Calculated properties

Compound  Space group  Method  Resistivity ρ at 300 K [μΩ cm]  observed
orthorhombic tantalum monophosphide  Pnma  DFT (PBEsol)  45.5  TaP (I41md): resistivity = 77.98 μΩ cm (single crystal, in the basal plane, 300 K, dc transport in a PPMS)
orthorhombic ordered Hf0.25Zr0.5Ti0.25N  Pmm2  DFT (PBEsol)  18.9  -
cubic YNi4In  F-43m  DFT (PBEsol)  26.9  -
hexagonal HfZnIn  P6_3/mmc  DFT (PBEsol)  27.0  -